Q: What does MACE-MPA-0 (machine-learned potential) give for Al2NP (Ima2)?
A: The energy of formation is -0.81 eV/atom.

Task: estimate the PBE+D3(BJ) result for Al4Se3S (P3m1).
Answer: energy of formation -0.71 eV/atom

Q: What does PBE+D3 give for a sheet of SnCdO2 (remark: doubtful: it includes the strain energy of another functional's geometry)?
A: The energy of formation is -0.87 eV/atom.

Task: estimate the PET-OMat-S (machine-learned potential) result for zinc sulphide (P63mc) (initial space group P63mc).
Answer: energy of formation -0.82 eV/atom
In experiments on ZnS (phase not stated), the formation enthalpy is -202.9 kJ/mol (298 K).

Q: What does DFT-PBEsol give for ZrCd3 (Pm-3m)?
A: The energy of formation is -0.14 eV/atom.

Task: estimate the PET-MAD-S 1.6 (machine-learned potential) result for Y3CdAlS7 (P63).
Answer: energy of formation -1.90 eV/atom

Q: What does DFT (LDA) give for Ba2AgAuBi2 (P-6m2)?
A: The energy of formation is -0.76 eV/atom.

Q: What does DFT-PBEsol give for TiGeO4 (P-421m)?
A: The energy of formation is -2.43 eV/atom.

Q: What does DFT-PBEsol give for Zr6AgGa2 (P-62m)?
A: The energy of formation is -0.29 eV/atom.

Q: What does DFT-PBEsol give for C14 NbMn2?
A: The energy of formation is -0.20 eV/atom.
Experimentally, it has a formation enthalpy of -45.04 kJ/mol (C14 Laves, MgZn2-type, 298 K, drop isoperibolic calorimetry in Ni bath).

Q: What does DFT (LDA) give for Cs2PtI3F3 (Fmm2) (remark: doubtful: it includes the strain energy of another functional's geometry)?
A: The energy of formation is -1.66 eV/atom.

Q: What does vdW-DF-cx give for Ir2Cu3Al3 (C2/m)?
A: The energy of formation is -0.43 eV/atom.

Q: What does TPSS give for MgCd2ZnSe4 (Cm) (remark: doubtful: it includes the strain energy of another functional's geometry)?
A: The energy of formation is -0.79 eV/atom.

Q: What does PET-MAD-S 1.6 (machine-learned potential) give for ScAlN2 (R-3m)?
A: The energy of formation is -1.80 eV/atom.

Q: What does MACE-MPA-0 (machine-learned potential) give for Pb2HfSnO6 (P4/m)?
A: The energy of formation is -2.12 eV/atom.

Task: estimate the DFT (LDA) result for MoWSe6 (P4mm) (remark: doubtful: it includes the strain energy of another functional's geometry).
Answer: energy of formation 0.22 eV/atom